First-principles data

1. C6FeGe2N6 [P-3, trigonal], 2 GPa: HSE (remark: doubtful: the cells may differ in a second way, such as a distortion that only some of them made, so their differences needn't come from the stated change) calculated minimum direct band gap 5.182 eV
2. Hf3Sn [Pm-3m, cubic]: HSE density of states within about 0.2 eV of the Fermi energy 0.526 states/eV per atom, mean Fermi velocity ⟨vF⟩ 3.863 10⁵ m/s
3. CrPd8 [I4/mmm, tetragonal], spin-paired calculation: r²SCAN calculated energy band gap 0.00 eV
4. Al2Ti [I4_1/amd, tetragonal]: GGA-PBEsol density of states within about 0.4 eV of the Fermi energy 0.457 states/eV per atom
5. C6H16ClIN2Zn [C2/c, monoclinic], 3 GPa: SevenNet-l3i5+D3(BJ) (machine-learned potential) cell volume per atom 8.7 Å^3/atom; vs observed: C6H16ClIN2Zn (C2/c) at ambient pressure: volume 10.90 Å³/atom (100 K, diffraction)
6. MnO4S [C2/c, monoclinic]: GGA-PBEsol (remark: not the ground state) lowest photon energy hν with α ≥ 10 μm⁻¹ 4.409 eV, reflectance (589 nm) 8.176 %, real refractive index (589 nm) 1.801, k (589 nm) 0.000, real refractive index (193 nm) 2.082, k (193 nm) 0.574
7. Dy2IrRu3Si4 [C222, orthorhombic]: GGA-PBEsol density of states within about 0.2 eV of the Fermi energy 1.458 states/eV per atom, spin polarization near the Fermi level -69.29 %, maximum atom-resolved spin moment 4.659 μ_B
8. In4NP2Sb [Pmm2, orthorhombic]: r²SCAN enthalpy of formation -0.10 eV atom⁻¹
9. Cl6GeSr [Fm-3m, cubic]: DD-RSH-CAM calculated energy band gap 5.34 eV
10. Au3Hf2Rh [P4mm, tetragonal]: optB86b-vdW cell volume per atom 17.7 Å^3/atom
11. Co4Ni4Pt [I4/mmm, tetragonal]: EAM (force field) elastic constant C44 104.3 GPa, Voigt-Reuss-Hill Poisson ratio ν_VRH 0.337, longitudinal sound velocity vl (polycrystalline) 5.030 km/s, transverse sound velocity vt of the polycrystalline aggregate 2.497 km/s, ΘD (elastic) 372.3 K
12. IrPtAg3Al5 [P4mm]: MACE-MPA-0 (machine-learned potential) enthalpy of formation -0.39 eV atom⁻¹